Simulation summary

We ran DFT-r2SCAN on scandium gallium aluminum nitride (ScGaAlN3) (Imm2, #44) (-3% biaxial strain in the (001) plane) and found that its unit-cell parameter a is 2.914 Å, its b is 4.221 Å, its c-axis length is 9.118 Å, its D_calc is 5.439 g/cm3, its mean nearest-neighbour (NN) spacing is 2.040 Å and its minimum first-shell distance around N is 2.005 Å.
When CoAuIn3 intermetallic (P3m1, #156) (at 9 GPa) is calculated with DFT-r2SCAN, the unit-cell parameter a is 4.398 Å, the c-axis length is 5.421 Å, the D_calc is 10.97 g/cm3, the mean nearest-neighbour (NN) spacing is 2.637 Å, the minimum first-shell distance around In is 2.581 Å and the longest In–X distance (X = first-shell neighbor) is 2.981 Å.
When In7N2P4As (R3m) (-1.5% uniaxial strain along [11-20]) is calculated with DFT-r2SCAN, the unit-cell parameter a is 4.018 Å, the c-axis length is 69.55 Å, the D_calc is 5.337 g/cm3, the mean nearest-neighbour (NN) spacing is 2.391 Å, the minimum first-shell distance around P is 2.496 Å and the longest P–X distance (X = first-shell neighbor) is 2.550 Å.
We ran r2SCAN+D3(BJ) on Pt3SeS3Te2 (P3m1, #156) (+2.4% biaxial strain in the (0001) plane) and found that its unit-cell parameter a is 3.848 Å, its c-axis length is 14.43 Å, its D_calc is 9.113 g/cm3, its mean nearest-neighbour (NN) spacing is 2.533 Å, its minimum first-shell distance around Te is 2.624 Å and its longest Te–X distance (X = first-shell neighbor) is 2.625 Å.
When zincblende ZnSe is calculated with DFT-r2SCAN, the unit-cell parameter a is 5.665 Å, the D_calc is 5.273 g/cm3, the mean nearest-neighbour (NN) spacing is 2.453 Å and the shortest interatomic distance involving Zn is 2.453 Å. In experiments on it, a = 5.668 Å (sphalerite, 298 K) and the density is 5.266 g/cm³ (cubic, 300 K).
We ran DFT-r2SCAN on palladium germanide (Pd3Ge) (I4/mcm, #140) and found that its unit-cell parameter a is 5.443 Å, its c-axis length is 8.038 Å, its D_calc is 10.93 g/cm3 and its mean nearest-neighbour (NN) spacing is 2.543 Å.
When ZnZrF6 (R-3) (-1.6% uniaxial strain along [0001]) is calculated with DFT-PBEsol, the unit-cell parameter a is 5.714 Å, the c-axis length is 13.72 Å, the D_calc is 3.474 g/cm3, the mean nearest-neighbour (NN) spacing is 2.007 Å, the minimum first-shell distance around Zr is 2.006 Å and the longest Zr–X distance (X = first-shell neighbor) is 2.006 Å.
When lanthanum silver fluoride (LaAg5F8) (I-4m2, #119) is calculated with DFT-HSE06, the unit-cell parameter a is 7.665 Å, the c-axis length is 7.551 Å, the D_calc is 6.215 g/cm3 and the mean nearest-neighbour (NN) spacing is 2.407 Å.
We ran r2SCAN+D3(BJ) on t-Se (at 2 GPa) and found that its unit-cell parameter a is 4.085 Å, its c-axis length is 5.069 Å and its D_calc is 5.370 g/cm3. Experiment gives Se (hexagonal (metallic), P3121) at ambient pressure a density of 4.79 g/cm³. Experiment gives Se (hexagonal, P3121) at ambient pressure a = 4.36 Å (298 K).
We ran DFT-r2SCAN on Pb5C4Ge (I-4m2, #119) and found that its unit-cell parameter a is 3.844 Å, its c-axis length is 28.65 Å, its D_calc is 9.075 g/cm3, its mean nearest-neighbour (NN) spacing is 2.360 Å, its minimum first-shell distance around C is 2.316 Å and its longest C–X distance (X = first-shell neighbor) is 2.341 Å.
When SrCu2Si2 (Fmmm) is calculated with DFT-PBEsol (remark: doubtful: the k-mesh, or the interpolation on it, may be too coarse), the unit-cell parameter a is 5.853 Å and the b is 5.866 Å.
When gallium aluminum nitride (GaAl2N3) (Imm2, #44) (-2% biaxial strain in the (001) plane) is calculated with DFT-r2SCAN, the unit-cell parameter a is 3.059 Å, the b is 9.177 Å, the c-axis length is 4.499 Å, the D_calc is 4.357 g/cm3, the mean nearest-neighbour (NN) spacing is 1.884 Å and the minimum first-shell distance around N is 1.872 Å.
When KGdTe2 (R-3m) (-0.8% uniaxial strain along [0001]) is calculated with DFT-PBEsol, the unit-cell parameter a is 4.471 Å, the c-axis length is 24.08 Å, the D_calc is 5.396 g/cm3, the mean nearest-neighbour (NN) spacing is 3.185 Å, the minimum first-shell distance around Te is 3.091 Å and the longest Te–X distance (X = first-shell neighbor) is 3.466 Å. When unstrained KGdTe2 (R-3m) is measured, a = 4.497, c = 24.433 Å (diffraction).
When CaAuLi (Cm) is calculated with DFT-r2SCAN, the unit-cell parameter a is 9.005 Å, the b is 7.518 Å, the c-axis length is 4.473 Å, the D_calc is 6.164 g/cm3, the mean nearest-neighbour (NN) spacing is 2.797 Å and the Ca–neighbour distance averaged over the 12 closest atoms is 3.250 Å.
We ran HSE06+D3 on TlHTe (P-1, #2) and found that its unit-cell parameter a is 4.440 Å, its b is 4.442 Å, its D_calc is 6.008 g/cm3, its mean nearest-neighbour (NN) spacing is 2.161 Å and its Te–neighbour distance averaged over the 9 closest atoms is 3.416 Å.
We ran DFT-PBEsol on potassium lithium thorium oxide (K2Li2ThO4) (C2/m, #12) (-0.75% biaxial strain in the (001) plane) and found that its unit-cell parameter a is 12.13 Å, its b is 3.590 Å, its c-axis length is 8.632 Å, its D_calc is 4.568 g/cm3, its mean nearest-neighbour (NN) spacing is 2.169 Å and its minimum first-shell distance around Li is 1.913 Å.